Ge2Ni2PdV (P4mm) | PBEsol | a-axis lattice constant 3.571 angstrom | unit-cell parameter c 6.175 angstrom | mass density 8.858 g/cm³ | mean nearest-neighbour distance 2.402 angstrom | average nearest-neighbor distance around V (CN = 9) 2.642 angstrom
2H-CSi (P63mc), P_Si, -0.75% (0001) epitaxial strain, dopant fraction 1/18 | PBEsol | a-axis lattice constant 3.052 angstrom | unit-cell parameter c 5.040 angstrom | average of the 4 shortest interatomic distances from the doping site 1.816 angstrom | ΔV/V (per-atom volumes) -0.309 %
OZn (F-43m), N_O, dopant: N, 6.25% | r2SCAN | a-axis lattice constant 4.561 angstrom | average of the 4 shortest interatomic distances from the doping site 1.936 angstrom | ΔV/V (per-atom volumes) -0.159 %
ordered Sn0.75Ge0.25O2 (Pmmm), Sb_Sn (site 2 of 3), site fraction 1/6 | PBE | a-axis lattice constant 3.194 angstrom | b lattice parameter 6.712 angstrom | unit-cell parameter c 6.792 angstrom | average of the 6 shortest interatomic distances from the doping site 2.020 angstrom | ΔV/V (per-atom volumes) 1.695 %
MgAlInTiN4 (P3m1) | PBEsol | a-axis lattice constant 3.410 angstrom | unit-cell parameter c 9.520 angstrom
Cs2Na2TeS (P4mm), Sb substituting for S, 1 in 4 | PBE | a-axis lattice constant 5.205 angstrom | unit-cell parameter c 8.381 angstrom | average of the 4 shortest interatomic distances from the doping site 3.229 angstrom | ΔV/V (per-atom volumes) 4.627 %
Hf3S5Te (Cm) | PBE+D3(BJ) | a-axis lattice constant 13.65 angstrom | b lattice parameter 3.636 angstrom | unit-cell parameter c 8.734 angstrom | mass density 6.570 g/cm³ | mean nearest-neighbour distance 2.554 angstrom | lattice angle β of the conventional cell 106.2 deg
C4CoSc3 (Immm) | PBEsol | a-axis lattice constant 3.402 angstrom | b lattice parameter 4.285 angstrom | unit-cell parameter c 11.82 angstrom | mass density 4.661 g/cm³ | mean nearest-neighbour distance 1.860 angstrom | shortest nearest-neighbor distance 1.452 angstrom [observed: a = 3.395, b = 4.375, c = 11.997 Å (high-temperature orthorhombic, single crystal, 300 K, single-crystal X-ray diffraction, on the paper's own axes)]
In2PAs (P3m1), Si substituting for As (site 3 of 3), 8.33% Si | r2SCAN | a-axis lattice constant 4.238 angstrom | unit-cell parameter c 20.87 angstrom | average of the 4 shortest interatomic distances from the doping site 2.574 angstrom | ΔV/V (per-atom volumes) -0.138 %
2H beta-GaSe | PBE+D3(BJ) | a-axis lattice constant 3.776 angstrom | unit-cell parameter c 15.96 angstrom | mass density 5.009 g/cm³ | mean nearest-neighbour distance 2.466 angstrom | mean interlayer spacing ⟨d⟩ 7.981 angstrom [observed: a = 3.742, c = 15.919 Å (β, hexagonal), density 5.03 g/cm³ (hexagonal)]
ordered Hf0.25Zr0.75O2 (Immm) | PBE | a-axis lattice constant 6.515 angstrom | b lattice parameter 6.920 angstrom | unit-cell parameter c 6.928 angstrom | mass density 6.169 g/cm³ | mean nearest-neighbour distance 2.109 angstrom | shortest nearest-neighbor distance 2.104 angstrom
CuAu-ordered Ga0.5Al0.5As (P-4m2) | PBEsol | a-axis lattice constant 4.024 angstrom | unit-cell parameter c 5.684 angstrom | mass density 4.449 g/cm³ | mean nearest-neighbour distance 2.461 angstrom | average nearest-neighbor distance around As (CN = 4) 2.463 angstrom
HfSSe (P3m1) | PBE+D3(BJ) | a-axis lattice constant 3.662 angstrom | unit-cell parameter c 17.77 angstrom
ordered Sc0.5In0.5N (P2/m), C_N (site 4 of 4), site fraction 1/12 | PBEsol | a-axis lattice constant 5.529 angstrom | b lattice parameter 3.255 angstrom | unit-cell parameter c 7.988 angstrom | average of the 6 shortest interatomic distances from the doping site 2.292 angstrom | ΔV/V (per-atom volumes) 0.861 %
ordered Cd0.75Zn0.25Se0.25S0.75 (Pmm2), P_S (next to 3 Cd and 1 Zn), site fraction 1/12 | PBE | a-axis lattice constant 4.151 angstrom | b lattice parameter 8.283 angstrom | unit-cell parameter c 5.896 angstrom | average of the 4 shortest interatomic distances from the doping site 2.471 angstrom | ΔV/V (per-atom volumes) 0.035 %
InLuPd (P-62m), Sn_In, dopant: Sn, 11.1% | r2SCAN | a-axis lattice constant 7.676 angstrom | unit-cell parameter c 3.660 angstrom | average of the 4 shortest interatomic distances from the doping site 2.772 angstrom | ΔV/V (per-atom volumes) -0.215 %
Ba2FeMnO6 (P4/mmm), F_O (next to 2 Mn), dopant: F, 8.33% | PBEsol | a-axis lattice constant 3.924 angstrom | unit-cell parameter c 7.782 angstrom | average of the 2 shortest interatomic distances from the doping site 2.104 angstrom | ΔV/V (per-atom volumes) 2.037 %
Cr2CuSe4 (Fd-3m) | PBE | a-axis lattice constant 10.41 angstrom | mass density 5.697 g/cm³ | mean nearest-neighbour distance 2.431 angstrom | average nearest-neighbor distance around Cu (CN = 4) 2.394 angstrom [observed: a = 10.356 Å (spinel), density 5.818 g/cm³ (spinel, ceramic, X-ray density)]
ordered PbZr0.5Ti0.5O3 (Pm), P_O (next to 1 Zr), site fraction 1/18 | PBE | a-axis lattice constant 4.006 angstrom | b lattice parameter 7.906 angstrom | unit-cell parameter c 4.897 angstrom | average distance from the dopant site to its nearest neighbor 2.648 angstrom | ΔV/V (per-atom volumes) 8.075 %
ReFe3 (P63/mmc) | PBEsol | a-axis lattice constant 5.026 angstrom | unit-cell parameter c 4.005 angstrom
ordered W0.5Mo0.5Te2 (P21/m), Sb_Te (site 1 of 4), dopant: Sb, 12.5% | PBE+D3(BJ) | a-axis lattice constant 6.311 angstrom | b lattice parameter 3.460 angstrom | unit-cell parameter c 13.09 angstrom | average of the 3 shortest interatomic distances from the doping site 2.748 angstrom | ΔV/V (per-atom volumes) -2.184 %
CNb2Sn MAX phase, As_Sn, site fraction 1/8 | PBEsol | a-axis lattice constant 3.235 angstrom | unit-cell parameter c 13.55 angstrom | average of the 12 shortest interatomic distances from the doping site 3.043 angstrom | ΔV/V (per-atom volumes) -1.207 %
Ge2SiN4 (Pm), O substituting for N (site 4 of 8), 1 in 16 | PBEsol | a-axis lattice constant 7.905 angstrom | b lattice parameter 3.058 angstrom | unit-cell parameter c 7.937 angstrom | average of the 3 shortest interatomic distances from the doping site 1.855 angstrom | ΔV/V (per-atom volumes) 1.560 %
GeHfO4 (Cmmm), F_O (next to 1 Ge and 2 Hf), 12.5% F-doped, at a (010) biaxial strain of -0.8% (ordered structure's axes) | PBEsol | a-axis lattice constant 6.453 angstrom | b lattice parameter 6.639 angstrom | unit-cell parameter c 3.019 angstrom | average of the 3 shortest interatomic distances from the doping site 2.129 angstrom | ΔV/V (per-atom volumes) -0.269 %
Al2NP (R3m), Si_Al (4-fold site), dopant: Si, 25% | PBEsol | a-axis lattice constant 3.414 angstrom | unit-cell parameter c 17.22 angstrom | average distance from the dopant site to its nearest neighbor 1.768 angstrom | ΔV/V (per-atom volumes) -3.101 %
Al2CoO4 spinel, Mn_Co, site fraction 1/4 | PBEsol | a-axis lattice constant 8.136 angstrom | average of the 4 shortest interatomic distances from the doping site 1.990 angstrom | ΔV/V (per-atom volumes) 0.946 %
ordered Rb0.5Na0.5LiO (Pmn21) | PBEsol | a-axis lattice constant 3.434 angstrom | b lattice parameter 6.104 angstrom | unit-cell parameter c 8.977 angstrom | mass density 2.724 g/cm³ | mean nearest-neighbour distance 2.100 angstrom | shortest nearest-neighbor distance 1.839 angstrom
Sb2Se2Te (R-3m) | PBE+D3(BJ) | a-axis lattice constant 4.109 angstrom | unit-cell parameter c 28.58 angstrom [observed: a = 4.105 Å (tetradymite type)]
AgInTe2 (R3m), Mg_Ag, site fraction 1/7 | PBE | a-axis lattice constant 4.692 angstrom | unit-cell parameter c 22.40 angstrom | average of the 4 shortest interatomic distances from the doping site 2.825 angstrom | ΔV/V (per-atom volumes) 1.065 %
CaHNaO4Si (P21), Li_Na, site fraction 1/4 | PBEsol | a-axis lattice constant 5.375 angstrom | b lattice parameter 6.973 angstrom | unit-cell parameter c 5.421 angstrom | average of the 6 shortest interatomic distances from the doping site 2.343 angstrom | ΔV/V (per-atom volumes) -1.461 %
MgZn4O5 (R3m), In substituting for Zn (site 3 of 4), 1 in 12 | PBE | a-axis lattice constant 3.295 angstrom | unit-cell parameter c 40.30 angstrom | average of the 4 shortest interatomic distances from the doping site 2.124 angstrom | ΔV/V (per-atom volumes) 2.789 %
S2W, sheet, -2% in-plane biaxial strain | PBE | a-axis lattice constant 3.123 angstrom | thickness between the outermost atoms 3.189 angstrom